ordered Mg$_{0.25}$Cd$_{0.25}$Zn$_{0.5}$Te (R3m), (11$\bar{2}$0) surface plane, t$_{film}$ = 4.4 Å
functional: r2SCAN
calculated lowest direct band-gap energy E$_{dir}$: 2.843 eV

ordered WS$_{0.25}$Te$_{1.75}$ (Pm)
functional: GW (G0W0@PBEsol)
calculated largest energy gap near the Fermi level: 0.953 eV
calculated gap between the highest occupied and lowest unoccupied levels: 0.953 eV

LaAuAgGe$_2$ (I$\bar{4}$m2), (100) surface plane, t$_{film}$ = 6.5 Å
functional: r2SCAN
WF: 3.9 eV

SiSe$_2$ (silicon diselenide) (P2$_1$/c), Pb replacing Si (site 2 of 2), 1 in every 8 substituted
functional: r2SCAN+rVV10
substitutional energy: 1.3 eV

KNa$_2$Au$_3$P$_2$ (R$\bar{3}$m), As replacing P, 1 in every 16 substituted
functional: PET-OMat-S (machine-learned potential)
substitutional energy: 0.1 eV

NaCdSbS$_3$ (C2/c), (001) surface plane, t$_{film}$ = 16.5 Å
functional: LAK
ionization potential: 5.1 eV

zero-dimensional perovskite Cs4PbBr6 (R-3c)
functional: r2SCAN+rVV10
calculated largest energy gap near the Fermi level: 4.237 eV
calculated gap between the highest occupied and lowest unoccupied levels: 4.237 eV
measured: optical gap 3.6 eV (powder, 295 K, diffuse reflectance)

Ca$_2$VN$_3$ (Cmc2$_1$), neutral N self-interstitial, supercell of 36 atoms
functional: r2SCAN
largest displacement magnitude among host-lattice atoms: 0.298 angstrom

Ba5CaMg4 (P4/mmm), (101) surface, 8.4 Å film
functional: r2SCAN
WF: 2.5 eV

AgCu$_5$ (P4/mmm), neutral Cu vacancy (site 1 of 3), supercell of 54 atoms
functional: PBEsol
density of states within about 0.4 eV of the Fermi energy: 0.300 states/eV per atom

BaGa$_2$Al$_4$, (110) film, thickness t ≈ 9 Å (ordered-cell indices)
functional: MS-B86bl
remark: doubtful
density of states within about 0.2 eV of the Fermi energy: 0.349 states/eV per atom

Co$_2$Pt, (110) film, ~7 Å thick ({100} of the parent cubic lattice)
functional: PBEsol+DMFT
highest long-lived on-site d-electron moment in the paramagnetic (PM) phase: 1.373 Bohr magnetons
maximum instantaneous local moment of a d shell: 1.815 Bohr magnetons
quasiparticle mass enhancement factor m*/m$_b$: 3.042

TaNbAgS$_4$ (P3m1)
functional: rVV10
density of states within about 0.2 eV of the Fermi energy: 0.461 states/eV per atom

cubic tantalum carbide, As replacing Ta, 1 in every 27 substituted
functional: MS-B86bl
remark: doubtful: it includes the strain energy of another functional's geometry
substitutional energy: 4.6 eV

AuO (I41/a)
functional: PBEsol
volume per atom: 14 Å^3/atom

Zr$_2$CuAs$_4$ (P$\bar{4}$m2), neutral Kr at an interstitial site, supercell of 28 atoms
functional: PBEsol
density of states within about 0.4 eV of the Fermi energy: 0.310 states/eV per atom